α-lithium metaaluminate (11-20) (R-3m, rhombohedral), 4.2 Å thick film
functional: HSE06@PBE
calculated VBM–CBM gap: 4.15 eV

ordered LiTa0.5Nb0.5O3 (11-20) (R-3, rhombohedral), 7.7 Å thick film
functional: AM05
calculated VBM–CBM gap: 2.69 eV

cubic cadmium(II) fluoride
functional: PBEsol0
calculated VBM–CBM gap: 5.78 eV
measured: band gap 7.8 eV (an indirect gap, at an unstated temperature)

ZnBeO2 (11-20) (P3m1, trigonal), 7.4 Å thick film
functional: HSE06@PBE
calculated VBM–CBM gap: 4.24 eV

rutile TiO2 (P42/mnm), (001) surface, 7.4 Å film
functional: DFT-HSE06
calculated VBM–CBM gap: 3.12 eV
measured: bulk TiO2 (rutile, P42/mnm): band gap 3.0 eV

anatase-type zirconium oxide (110), 5.7 Å thick film
functional: HSE06@PBE
calculated VBM–CBM gap: 5.80 eV
measured: bulk ZrO2 (phase not stated): band gap 5.7 eV (approximate)

NiS (P42/mmc), (101) surface, 5.7 Å film
functional: DFT (LDA)
calculated VBM–CBM gap: 0.00 eV
measured: bulk NiS (hexagonal NiAs-type, low-temperature phase, P63/mmc): band gap 0.15 eV (single crystal, optical reflectivity)

ordered Si1.5Ge0.5C (100) (Imm2, orthorhombic), 4.7 Å thick film
functional: DFT-PBEsol
calculated VBM–CBM gap: 0.00 eV

HgZnS2 (P3m1), (11-20) surface, 5.9 Å film
functional: DFT-PBEsol
calculated VBM–CBM gap: 1.84 eV

ordered Hf0.5Zr0.5VS4 (P1, triclinic)
functional: DFT-PBEsol
calculated VBM–CBM gap: 0.00 eV

PdSr2O3, slab cut parallel to the (001) plane, approximately 13 Å thick
functional: DFT-PBEsol
calculated VBM–CBM gap: 0.27 eV

R-niobia (100), 12.9 Å thick film
functional: DFT-PBEsol
calculated VBM–CBM gap: 1.41 eV
measured: bulk Nb2O5 (phase not stated): band gap 3.4 eV (approximate)

ordered Ga0.75Al0.25N (Pm, monoclinic)
functional: GW (G0W0 from PBE)
calculated VBM–CBM gap: 3.67 eV
measured: Ga0.75Al0.25N (alloy, P63mc): band gap 3.95 eV (film, 106 nm, 300 K, spectroscopic ellipsometry)

lead dibromide, two-dimensional crystal
functional: DFT (LDA)
calculated VBM–CBM gap: 2.59 eV

lanthanum zirconium oxide (Fd-3m, cubic)
functional: r2SCAN+rVV10
calculated VBM–CBM gap: 4.51 eV

spinel iron(II) orthogermanate
functional: DFT-PBE
calculated VBM–CBM gap: 0.00 eV
measured: optical gap 2.3 eV (spinel, single crystal, approximate, optical absorption edge)

Ba2RuTaO6 (P4/mmm)
functional: DFT-PBEsol
calculated VBM–CBM gap: 0.00 eV

CdZn3S3Se (R3m)
functional: DFT-HSE06
calculated VBM–CBM gap: 2.62 eV

AlGaSe3 (010) (Cm, monoclinic), 7.6 Å thick film
functional: HSE06@PBE
calculated VBM–CBM gap: 1.84 eV

PbSn2Si2Ge5 (C2, monoclinic)
functional: PBE+D3(BJ)
calculated VBM–CBM gap: 0.00 eV

ordered ZrNCl0.75I0.125Br0.125, two-dimensional crystal
functional: HSE06@PBE
calculated VBM–CBM gap: 3.14 eV

SnGePI (Pmn2_1, orthorhombic)
functional: HSE06@PBE
calculated VBM–CBM gap: 1.31 eV

orthorhombic magnesium germanium nitride (100) (Pna2_1, orthorhombic), 11.0 Å thick film
functional: AM05
calculated VBM–CBM gap: 1.42 eV
measured: MgGeN2 (Pna21): band gap 4.28 eV (film, optical transmittance)

niobium oxydiiodide (C2, monoclinic)
functional: HSE06@PBE
calculated VBM–CBM gap: 1.56 eV
measured: NbOI2 (C2): optical gap 1.74 eV (nanostructure, 100 nm, optical absorption)